Simulation summary

Q: What does r2SCAN give for tetragonal TbAgS₂ in P4̄2₁m (remark: 4f levels left out)?
A: The computed electronic band gap is 1.63 eV.

Task: estimate the r2SCAN result for monoclinic Fe₃CrO₆ in Cm.
Answer: largest atom-resolved magnetic moment 3.72 Bohr magnetons, Js 0.22 T and energy of the lowest non-ferromagnetic order relative to the ferromagnetic state -284 meV per magnetic atom

Q: What does r2SCAN give for tetragonal NaZrSb in P4/nmm?
A: The formation energy per atom is -0.55 eV/atom.

Task: estimate the PBE result for tetragonal Ta₃PdH₃ in P4/mmm.
Answer: formation energy per atom -0.15 eV/atom

Task: estimate the HSE06 result for cubic Ba₂CdH₆ in Fm3̄m.
Answer: formation energy per atom -0.33 eV/atom

Q: What does r2SCAN give for hexagonal GdPtSn in P6̄2m?
A: The total magnetic moment per atom is 2.40 μ_B/atom.

Q: What does r²SCAN+rVV10 give for orthorhombic MgInBr₃ in Pnma?
A: The energy required to release solid Br is 1.46 eV per Br atom and the first-step mass loss due to Br release is 21.1 %.

Task: estimate the PBE result for Co2CrSi in Fm-3m.
Answer: total magnetic moment per atom 1.00 μ_B/atom

Task: estimate the r²SCAN+rVV10 result for trigonal K₂SnTeO₆ in P3̄1c.
Answer: total magnetic moment per atom 0.00 μ_B/atom

Task: estimate the DD-r²SCANH with spin-orbit coupling result for CsTlHfO3 in Cmcm.
Answer: computed electronic band gap 5.07 eV

Task: estimate the r²SCAN+U+rVV10 result for rhombohedral manganese(II) bromide (MnBr₂) in R3̄m.
Answer: largest atom-resolved magnetic moment 4.57 Bohr magnetons, Js 0.00 T and energy of the lowest non-ferromagnetic order relative to the ferromagnetic state -1 meV per magnetic atom
In the lab, MnBr2 (CdI2 type, P-3m1) shows an ordered moment of 5 μB (for Mn).

Q: What does r2SCAN give for orthorhombic Ce₂AlB₉ in Cmmm?
A: The computed electronic band gap is 0.00 eV.

Task: estimate the r²SCAN+rVV10 result for monoclinic copper selenate (CuSeO₄) in P2₁/m.
Answer: mean atomic volume 11.9 Å3/atom

Task: estimate the TASK result for Lu3AlO6 in Cmc21.
Answer: computed TASK lowest direct band gap minus fundamental band gap 0.08 eV

Q: What does PBE give for trigonal NaLaAu₂Si₂ in P3̄m1 (remark: metallic, and in good metals electrons carry most of the heat)?
A: The mean sound velocity (Debye average) is 1.97 km/s, the longitudinal sound velocity along the fastest direction is 4.18 km/s, the lowest elastic wave velocity along any direction is 1.29 km/s, the polycrystalline specific acoustic impedance ρv_L is 24.5 MRayl and the amorphous limit of the lattice thermal conductivity at 300 K from the Cahill model is 0.47 W/m-K.

Q: What does HSE06 give for InAlSe2 in I4/mcm?
A: The computed electronic band gap is 0.12 eV.

Q: What does r2SCAN give for trigonal Hg₂Ti₄N₃ in P3̄m1?
A: The total magnetic moment per atom is 0.00 μ_B/atom.

Q: What does r²SCAN+U+rVV10 give for orthorhombic Sr₂VO₃Br in Pmmn?
A: The computed smallest direct gap is 1.38 eV.

Q: What does r²SCAN+U give for NiAs-type manganese(II) oxide?
A: The formation energy per atom is -1.87 eV/atom.
Experiment gives MnO (Fm-3m) a formation enthalpy of -385.2 kJ/mol (powder, tabulated thermochemical value).

Task: estimate the the RPA on formation and cohesion (on PBEsol's orbitals) result for stannite-type copper magnesium tin sulfide (remark: from white Sn).
Answer: RPA energy of formation ΔEf -0.75 eV/atom

Q: What does r²SCAN+rVV10 give for orthorhombic BaGdCuSe₃ in Cmcm?
A: The formation energy per atom is -1.84 eV/atom.

Task: estimate the PBE result for rosiaite-type strontium metaantimonate.
Answer: total magnetic moment per atom 0.00 μ_B/atom

Q: What does evGW0 from r²SCAN give for La(SeO4)Br in C2/m?
A: The evGW0 direct band gap is 6.54 eV.

Q: What does r²SCAN+D4 give for orthorhombic LaTeI in Pnma?
A: The mean atomic volume is 35.4 Å3/atom.

Q: What does r²SCAN+rVV10 give for orthorhombic YAg₂BiSe₄ in Cmm2?
A: The formation energy per atom is -0.84 eV/atom.

Q: What does r2SCAN give for rhombohedral Dy₃Mg₆Ge₅ in R3̄m?
A: The formation energy per atom is -0.58 eV/atom.

Q: What does r²SCAN+U+rVV10 give for cubic rubidium manganese trichloride (RbMnCl₃) in Pm3̄m?
A: The total magnetic moment per atom is 0.00 μ_B/atom.

Task: estimate the HSE06 result for tetragonal Cs₂HgZnF₆ in P4/mmm.
Answer: computed smallest direct gap 3.62 eV

Q: What does PBE give for Rh6Te in P4/mmm?
A: The mean atomic volume is 16.1 Å3/atom.

Task: estimate the r2SCAN result for tetragonal SrYbSb in I4/mmm.
Answer: G-modulus 26.6 GPa and E 64 GPa

Task: estimate the r2SCAN result for monoclinic (H₃O)Cl₃·H₂O in Cm.
Answer: formation energy per atom -0.75 eV/atom

Q: What does r²SCAN+rVV10 give for SnTa2MoS6 in P6322?
A: The formation energy per atom is -1.07 eV/atom.